At the PBEsol level, Ce2NAs (No. 166) shows a unit cell dimension a of 3.764 Å, a cell length c of 19.35 Å, a density of 7.745 g/cm3, a ⟨d_NN⟩ of 2.631 Å and a minimum distance between any two atoms of 2.546 Å. According to PBE0@PBE, Zn2SSe (No. 26) has a calculated band-gap energy of 3.3 eV. According to PBEsol, the (11-20) surface of SnGe3 (P3m1) (10.4 Å film, hydrogen-capped) has an E_vac − E_VBM of 4.4 eV. At the rev-vdW-DF2 level, a nanosheet of Hf3SSe5 (No. 8) (layer number N = 1) shows an E_vac − E_VBM of 5.8 eV. According to r2SCAN, hcp Fe (0001) (No. 194) (d_slab = 21.1 Å) (remark: doubtful) has a DOS within ~0.2 eV of E_F of 1.290 states/eV per atom. According to r2SCAN, NbP (No. 109) (remark: doubtful: it includes the strain energy of another functional's geometry) has a formation energy per atom of -1.1 eV per atom. According to MS2, Ru3TiAl2 (P-3m1) has a DOS within ~0.4 eV of E_F of 0.571 states/eV per atom. At the PET-MAD-S 1.6 (machine-learned potential) level, Ta2Nb2AsP3 (Pmm2) shows a formation energy per atom of -1.0 eV per atom. At the PBEsol level, NiCu4 (No. 166) shows a mean atomic volume of 11 Å^3/atom. According to HSE06@PBE, a (110) film of NaCl (about 8 Å thick) has a calculated band-gap energy of 5.6 eV. At the LDA level, LaNiSi (I41md) shows a mean atomic volume of 19 Å^3/atom. According to PBEsol, the (010) surface of Pt2SSe3 (Cm) (3.7 Å film) has a surface energy σ of 0.7 J/m2. At the PBEsol level, V_O (q = 0) (site 2 of 4) in LiNiP2O7 (No. 5) (calculated in a cell of 33 atoms) shows a DOS within ~0.4 eV of E_F of 0.379 states/eV per atom, a degree of spin polarisation around E_F of -49.59 %, a net μ_spin per cell of 4.68 μ_B and a maximum local spin moment of 1.666 μ_B. According to MACE-MPA-0 (machine-learned potential), In3GaTe4 (No. 97) has a mean atomic volume of 33 Å^3/atom. According to PET-OMAD-S (machine-learned potential), Ga4Te5S (No. 1) has a speed of sound (shear waves, polycrystal) of 1.892 km/s and a Debye temperature (elastic) of 202.1 K. According to PBEsol, GdPd3 (111) (No. 221) (d_slab = 4.7 Å) has a ⟨d_NN⟩ of 2.773 Å, a film thickness measured between the outermost atomic centers of 2.607 Å and a minimum distance between any two atoms of 2.738 Å. According to rev-vdW-DF2, a sheet of Bi2S3 (R-3m) (2 layers) has an E_vac − E_VBM of 6.3 eV. According to LDA, PdSe2 (010) (No. 205) (d_slab = 12.5 Å) has a work function φ of 5.1 eV. In experiments on PdSe2 (puckered pentagonal layered, Pbca), the work function is 4.88 eV (film, 20 layers, Kelvin probe force microscopy). At the LAK level, SnSi5Ge6 (No. 115) shows a calculated max. energy gap near E_F of 0.803 eV and a calculated HOMO-LUMO energy gap ΔE_HL of 0.803 eV. According to PBE, a neutral Br vacancy in SrHBr (P4/nmm) (24-atom cell) has a net μ_spin per cell of 1 μ_B and a maximum local spin moment of 0.021 μ_B. At the r2SCAN level, Sr2MnO4 (001) (No. 139) (d_slab = 18.8 Å) (remark: not the ground state) shows a maximum local spin moment of 2.763 μ_B. According to MACE-MPA-0 (machine-learned potential), Ga4Al3InP8 (No. 6) has a ΔE_mix vs. Pm GaAlP2 and Pm GaInP2 of 3.265 meV atom⁻¹. According to PET-OMat-S (machine-learned potential), V_Pt (q = 0) in L12 YPt3 (Pt-rich environment, 32 atoms per supercell) has a ΔE_f of 1.6 eV. At the PBEsol+D3(BJ) level, Mg4ZnO5 (Immm) shows a formation energy per atom of -2.7 eV per atom.